Within optPBE-vdW, ordered W₀.₅Mo₀.₅Se₂ (No. 8) (remark: without LO-TO splitting) is found to have an ω_max(Γ) of 323 cm-1.

Within PET-OMAD-S (machine-learned potential), HfZrO4 (Cmmm) is found to have a lowest optical-branch frequency at the BZ center (negative for an imaginary mode) of 28.39 cm-1.

SnTiS₄ (No. 17) was studied in PET-MAD-S 1.6 (machine-learned potential), where its E_form equals -0.9 eV per atom.

Within DFT (r2SCAN), YCaSb (No. 129) is found to have a N(E) within ~0.2 eV of EF of 0.695 states/eV per atom, a Drude plasma energy ħω_p averaged over directions of 1.549 eV, a Drude ħω_p (ab-plane component) of 1.581 eV, a directionally averaged resistivity–mean free path product of 53.36 10⁻¹⁶ Ω m² and an ab-plane ρ × λ of 47.51 10⁻¹⁶ Ω m².

Within HSE12s, FeV₂NbTi₂ (No. 12) (biaxially strained by -4.5% in the (100) plane) is found to have a lowest optical-branch frequency at the BZ center (negative for an imaginary mode) of 120.1 cm-1.

Ti₆O (No. 162) (biaxially strained by -1% in the (11-20) plane) was studied in DFT (PBEsol), where its lowest optical-branch frequency at the BZ center (negative for an imaginary mode) equals 145.6 cm-1.

Hg2Cd3S4Se (R3m) (+3% biaxial strain in the (0001) plane, other dimensions held) was studied in PET-OMat-S (machine-learned potential) (remark: without LO-TO splitting), where its ω_max(Γ) equals 256 cm-1.

Within r²SCAN+D3(BJ), WAl₆O₁₂ (No. 148) (remark: doubtful) is found to have a me* of 6.55 m0.

La₃C (No. 166) was studied in OFR2, where its N(E) within ~0.2 eV of EF equals 1.288 states/eV per atom and its mean Fermi speed equals 2.517 10⁵ m/s.

Sc₂GeMoO₈ (No. 82) was studied in PET-MAD-S 1.6 (machine-learned potential), where its elastic modulus C44 equals 18.65 GPa, its ν_VRH equals 0.383, its longitudinal wave velocity of the polycrystalline aggregate equals 6.720 km/s, its S-wave velocity of the polycrystalline material equals 2.929 km/s and its Debye temperature from elastic constants equals 448.5 K.

Cd5SSe3Te (R3m) (+2.4% uniaxial strain along [11-20], other dimensions held) was studied in DFT (r2SCAN), where its average nearest-neighbor distance ⟨dNN⟩ equals 2.657 Å, its min. S–1NN distance equals 2.551 Å and its first-shell S bond distance (max.) equals 2.647 Å.

Rb2AsI5 (I4mm) was studied in HISS, where its theoretical Eg equals 2.9 eV.

Mg₂Au₂Sr₃P₄ (No. 164) was studied in hybrid DFT (HSE06), where its lowest optical-branch frequency at the BZ center (negative for an imaginary mode) equals 45.88 cm-1.

AlGa₂InP₄ (No. 111) ((001)-plane biaxial strain: +1%, cell clamped out of plane) was studied in DFT (PBEsol) (remark: doubtful), where its average ε∞ equals 10.37 and its zero-frequency electronic refractive index (directional average) equals 3.220.

Ni₂PdCo (No. 160) was studied in LDA+SOC, where its N(E) within ~0.2 eV of EF equals 1.357 states/eV per atom, its largest atomic spin magnetic moment equals 1.735 μB and its magnitude of the largest atomic orbital magnetic moment equals 0.086 μB.

Within hybrid DFT (HSE06), ZrMoS2Te2 (P-6m2) is found to have a magnetic moment per atom of 0.0 μB/atom.

SnS (No. 36) (under 1 GPa) was studied in vdW-DF, where its theoretical lowest direct bandgap equals 1.291 eV. Experimentally, SnS (alpha-SnS, orthorhombic Pnma) at ambient pressure has a smallest direct gap of 1.3 eV (single crystal, 300 K, spectroscopic ellipsometry).

Within DFT (PBEsol), ZnCdMg₂O₄ (No. 115) is found to have an arithmetic mean of the Voigt and Reuss shear moduli of 34.15 GPa, a Young's modulus (Voigt–Reuss–Hill average) of 93.75 GPa, an elastic modulus C11 of 189.9 GPa, an elastic modulus C12 of 68.98 GPa and an elastic modulus C13 of 111.7 GPa.

Within DFT (PBEsol), ordered Si₀.₅Sn₀.₅ (No. 186) (biaxially strained by -1.5% in the (0001) plane) is found to have a lowest optical-branch frequency at the BZ center (negative for an imaginary mode) of 34.59 cm-1.

Within PBEsol+SOC, CuAgNiCo (No. 25) is found to have a N(E) within ~0.2 eV of EF of 1.173 states/eV per atom, a largest atomic spin magnetic moment of 1.723 μB and a magnitude of the largest atomic orbital magnetic moment of 0.129 μB.

Ca2Ga4Se5S3 (P1) was studied in hybrid DFT (HSE06), where its theoretical Eg equals 3.1 eV.

Within PET-OMAD-S+D3(BJ) (machine-learned potential), AsPS₃ (No. 7) (remark: doubtful: it relaxed to a cell whose proportions differ from the given one's by over 8%) is found to have a bulk modulus B0 of 28 GPa.

Within hybrid DFT (HSE06), AlIn₂Sb₃ (No. 156) is found to have a theoretical Eg of 0.8 eV.

Within DFT (LDA), HgCaBr₂ (No. 166) is found to have a bulk modulus B0 of 15 GPa.